{"formula": "zinc-blende InP", "sg": "F-43m", "xc": "DFT (PBE)", "polycrystalline P-wave velocity [km s⁻¹]": 4.712, "aggregate shear-wave velocity V_S [km s⁻¹]": 2.620, "Debye characteristic temperature from elastic data [K]": 291.6, "experiment": "longitudinal speed of sound 5.13 km/s, transverse speed of sound 3.103 km/s (zincblende, 300 K, one of two shear modes), Debye temperature 425 K (quoted as acoustic-phonon Debye temperature, approximate)"}
{"formula": "CaMg2C3N6", "sg": "C2/m", "xc": "DFT (PBEsol)", "polycrystalline P-wave velocity [km s⁻¹]": 7.260, "aggregate shear-wave velocity V_S [km s⁻¹]": 3.312, "Debye characteristic temperature from elastic data [K]": 487.2}
{"formula": "rock-salt CaO", "sg": "Fm-3m", "case": "at 16 GPa", "xc": "PET-OMAD-S (machine-learned potential)", "polycrystalline P-wave velocity [km s⁻¹]": 8.768, "aggregate shear-wave velocity V_S [km s⁻¹]": 4.885, "Debye characteristic temperature from elastic data [K]": 705.9, "experiment": "CaO (Fm-3m) at ambient pressure: Debye temperature 673 K (298 K, from elastic constants, sound velocities); CaO (rock salt, Fm-3m) at ambient pressure: longitudinal speed of sound 7.933 km/s (273 K, Hill average of single-crystal constants, ultrasonic pulse), transverse speed of sound 4.739 km/s (273 K, Hill average of single-crystal constants, ultrasonic pulse)"}
{"formula": "Cs4HF3", "sg": "Pm-3m", "xc": "DFT (PBEsol)", "polycrystalline P-wave velocity [km s⁻¹]": 2.779, "aggregate shear-wave velocity V_S [km s⁻¹]": 1.506, "Debye characteristic temperature from elastic data [K]": 166.7}
{"formula": "B4AsN3", "sg": "P-43m", "xc": "DFT-LDA", "polycrystalline P-wave velocity [km s⁻¹]": 11.77, "aggregate shear-wave velocity V_S [km s⁻¹]": 7.480, "Debye characteristic temperature from elastic data [K]": 1249}
{"formula": "ZrPtGe (zirconium platinum germanide)", "sg": "F-43m", "case": "uniaxially strained by -1% along [110]", "xc": "DFT (PBEsol)", "polycrystalline P-wave velocity [km s⁻¹]": 4.893, "aggregate shear-wave velocity V_S [km s⁻¹]": 2.506, "Debye characteristic temperature from elastic data [K]": 312.4}
{"formula": "antifluorite Rb2S", "sg": "Fm-3m", "case": "+0.75% uniaxial strain along [001]", "xc": "DFT (PBEsol)", "polycrystalline P-wave velocity [km s⁻¹]": 3.096, "aggregate shear-wave velocity V_S [km s⁻¹]": 1.637, "Debye characteristic temperature from elastic data [K]": 163.0}
{"formula": "Ta2VB6", "sg": "R-3m", "xc": "DFT (PBE)", "polycrystalline P-wave velocity [km s⁻¹]": 7.580, "aggregate shear-wave velocity V_S [km s⁻¹]": 4.566, "Debye characteristic temperature from elastic data [K]": 726.6}
{"formula": "rock-salt PbSe", "sg": "Fm-3m", "xc": "DFT-LDA", "polycrystalline P-wave velocity [km s⁻¹]": 3.441, "aggregate shear-wave velocity V_S [km s⁻¹]": 1.936, "Debye characteristic temperature from elastic data [K]": 210.6, "experiment": "longitudinal speed of sound 3220 m/s (NaCl type), transverse speed of sound 1760 m/s, or 1.76 km/s (NaCl type), Debye temperature 153 K (rock salt, ceramic, calorimetric, low-temperature heat capacity)"}
{"formula": "ordered Hf0.75Zr0.25NiSn", "sg": "P-43m", "xc": "DFT (PBEsol)", "polycrystalline P-wave velocity [km s⁻¹]": 4.989, "aggregate shear-wave velocity V_S [km s⁻¹]": 2.875, "Debye characteristic temperature from elastic data [K]": 360.1}
{"formula": "w-BN", "sg": "P63mc", "case": "+1.5% shear strain between [1-100] and [0001]", "xc": "DFT (PBEsol)", "polycrystalline P-wave velocity [km s⁻¹]": 16.09, "aggregate shear-wave velocity V_S [km s⁻¹]": 10.56, "Debye characteristic temperature from elastic data [K]": 1908, "experiment": "unstrained BN (w-BN (wurtzite), P63mc): Debye temperature 1460 K; unstrained BN (wurtzite, P63mc): longitudinal speed of sound 16000 m/s (orientational average, inelastic X-ray scattering), transverse speed of sound 11450 m/s, or 11.45 km/s (orientational average, inelastic X-ray scattering)"}
{"formula": "Ga4SbAs3", "sg": "P-43m", "xc": "DFT (PBEsol)", "polycrystalline P-wave velocity [km s⁻¹]": 4.640, "aggregate shear-wave velocity V_S [km s⁻¹]": 2.689, "Debye characteristic temperature from elastic data [K]": 307.5}
{"formula": "diamond cubic tin", "case": "(001) biaxial strain, ε = -3%", "xc": "DFT (PBEsol)", "polycrystalline P-wave velocity [km s⁻¹]": 3.663, "aggregate shear-wave velocity V_S [km s⁻¹]": 1.947, "Debye characteristic temperature from elastic data [K]": 200.4, "experiment": "unstrained Sn (I41/amd): transverse speed of sound 1670 m/s (298 K, rolled); unstrained Sn (gray, Fd-3m): Debye temperature 210 K (calorimetric, low-temperature limit); unstrained Sn (white, I41/amd): longitudinal speed of sound 3.3 km/s (298 K)"}
{"formula": "B2 ZrOs", "xc": "PET-OMAD-S (machine-learned potential)", "polycrystalline P-wave velocity [km s⁻¹]": 4.922, "aggregate shear-wave velocity V_S [km s⁻¹]": 2.619, "Debye characteristic temperature from elastic data [K]": 338.0}
{"formula": "diamond-cubic Ge", "sg": "Fd-3m", "case": "at 6 GPa", "xc": "PET-OMAD-S (machine-learned potential)", "polycrystalline P-wave velocity [km s⁻¹]": 5.050, "aggregate shear-wave velocity V_S [km s⁻¹]": 2.662, "Debye characteristic temperature from elastic data [K]": 320.8, "experiment": "Ge (Fd-3m) at ambient pressure: longitudinal speed of sound 5400 m/s (low frequency), transverse speed of sound 3.18 km/s (298 K, quasi-isotropic), Debye temperature 360 K (approximate value)"}
{"formula": "antifluorite magnesium germanide", "case": "pressure: 4.5 GPa", "xc": "DFT (PBEsol)", "polycrystalline P-wave velocity [km s⁻¹]": 6.366, "aggregate shear-wave velocity V_S [km s⁻¹]": 3.835, "Debye characteristic temperature from elastic data [K]": 465.5, "experiment": "Mg2Ge (Fm-3m) at ambient pressure: Debye temperature 492 K (from elastic constants measured by sound velocities at 80-300 K)"}
{"formula": "TiRuIrAl intermetallic", "sg": "F-43m", "xc": "DFT (PBEsol)", "polycrystalline P-wave velocity [km s⁻¹]": 6.275, "aggregate shear-wave velocity V_S [km s⁻¹]": 3.584, "Debye characteristic temperature from elastic data [K]": 495.0}
{"formula": "VFeP (vanadium iron phosphide)", "sg": "F-43m", "xc": "PET-OMat-S (machine-learned potential)", "polycrystalline P-wave velocity [km s⁻¹]": 7.798, "aggregate shear-wave velocity V_S [km s⁻¹]": 4.483, "Debye characteristic temperature from elastic data [K]": 636.6}
{"formula": "α-CsCl", "sg": "Pm-3m", "xc": "PET-OMAD-S (machine-learned potential)", "polycrystalline P-wave velocity [km s⁻¹]": 2.774, "aggregate shear-wave velocity V_S [km s⁻¹]": 1.589, "Debye characteristic temperature from elastic data [K]": 163.0, "experiment": "longitudinal speed of sound 2.839 km/s (CsCl structure, polycrystal, derived from elastic constants and density, VRH average), transverse speed of sound 1.586 km/s (CsCl type, 298 K, Hill average from single-crystal constants, ultrasonic pulse), Debye temperature 168 K"}
{"formula": "ordered LiZnAs0.25P0.75", "sg": "P-43m", "xc": "DFT (PBEsol)", "polycrystalline P-wave velocity [km s⁻¹]": 5.834, "aggregate shear-wave velocity V_S [km s⁻¹]": 3.594, "Debye characteristic temperature from elastic data [K]": 472.0}
{"formula": "Co3OsAl4 intermetallic", "sg": "Im-3m", "xc": "DFT-LDA", "polycrystalline P-wave velocity [km s⁻¹]": 6.917, "aggregate shear-wave velocity V_S [km s⁻¹]": 4.033, "Debye characteristic temperature from elastic data [K]": 587.5}
{"formula": "YScGaN3 (yttrium scandium gallium nitride)", "sg": "P3m1", "case": "(0001) biaxial strain, ε = -2.25%", "xc": "DFT (PBEsol)", "polycrystalline P-wave velocity [km s⁻¹]": 7.714, "aggregate shear-wave velocity V_S [km s⁻¹]": 4.093, "Debye characteristic temperature from elastic data [K]": 608.8}
{"formula": "B2 NiAl", "sg": "Pm-3m", "case": "at 5 GPa", "xc": "PET-OMAD-S (machine-learned potential)", "polycrystalline P-wave velocity [km s⁻¹]": 6.580, "aggregate shear-wave velocity V_S [km s⁻¹]": 3.324, "Debye characteristic temperature from elastic data [K]": 493.1}
{"formula": "niobium monoxide", "sg": "Pm-3m", "case": "pressure: 3 GPa", "xc": "DFT (PBEsol)", "polycrystalline P-wave velocity [km s⁻¹]": 8.127, "aggregate shear-wave velocity V_S [km s⁻¹]": 4.639, "Debye characteristic temperature from elastic data [K]": 668.3, "experiment": "NbO (ordered defect NaCl, Pm-3m) at ambient pressure: Debye temperature 657 K (calorimetric, extrapolated to 0 K)"}
{"formula": "Cu3Au-type PdCu3", "xc": "PET-OMAD-S (machine-learned potential)", "polycrystalline P-wave velocity [km s⁻¹]": 4.866, "aggregate shear-wave velocity V_S [km s⁻¹]": 2.348, "Debye characteristic temperature from elastic data [K]": 341.2, "experiment": "PdCu3 (disordered fcc (A1), Fm-3m): Debye temperature 323 K (calorimetric)"}
{"formula": "rock-salt NaBr", "sg": "Fm-3m", "xc": "PET-OMAD-S (machine-learned potential)", "polycrystalline P-wave velocity [km s⁻¹]": 3.369, "aggregate shear-wave velocity V_S [km s⁻¹]": 1.940, "Debye characteristic temperature from elastic data [K]": 216.2, "experiment": "longitudinal speed of sound 3.28 km/s (at 298 K), transverse speed of sound 1.928 km/s (rock salt, 298 K, Hill average of single-crystal elastic constants, ultrasonic pulse), Debye temperature 225 K (from elastic constants at 4.2 K)"}
{"formula": "ordered Hf0.5Ti0.5N", "sg": "P4/mmm", "xc": "DFT (PBEsol)", "polycrystalline P-wave velocity [km s⁻¹]": 7.269, "aggregate shear-wave velocity V_S [km s⁻¹]": 4.248, "Debye characteristic temperature from elastic data [K]": 641.6}
{"formula": "cubic boron phosphide", "case": "uniaxially strained by +2.4% along [111]", "xc": "DFT (PBEsol)", "polycrystalline P-wave velocity [km s⁻¹]": 11.18, "aggregate shear-wave velocity V_S [km s⁻¹]": 7.338, "Debye characteristic temperature from elastic data [K]": 1052, "experiment": "unstrained BP (F-43m): Debye temperature 985 K"}
{"formula": "NiAgRh2", "sg": "I4/mmm", "xc": "DFT (PBEsol)", "polycrystalline P-wave velocity [km s⁻¹]": 5.238, "aggregate shear-wave velocity V_S [km s⁻¹]": 2.578, "Debye characteristic temperature from elastic data [K]": 361.3}
{"formula": "B4P3N", "sg": "P-43m", "xc": "PET-OMat-S (machine-learned potential)", "polycrystalline P-wave velocity [km s⁻¹]": 11.64, "aggregate shear-wave velocity V_S [km s⁻¹]": 7.617, "Debye characteristic temperature from elastic data [K]": 1144}
{"formula": "A15 V3Sb", "sg": "Pm-3n", "xc": "PET-OMAD-S (machine-learned potential)", "polycrystalline P-wave velocity [km s⁻¹]": 6.063, "aggregate shear-wave velocity V_S [km s⁻¹]": 3.274, "Debye characteristic temperature from elastic data [K]": 446.7}
{"formula": "niobium iron antimonide", "sg": "F-43m", "xc": "DFT (PBEsol)", "polycrystalline P-wave velocity [km s⁻¹]": 5.841, "aggregate shear-wave velocity V_S [km s⁻¹]": 3.148, "Debye characteristic temperature from elastic data [K]": 406.8, "experiment": "Debye temperature 375 K (polycrystal, calorimetric, C/T vs T² fit below 11 K)"}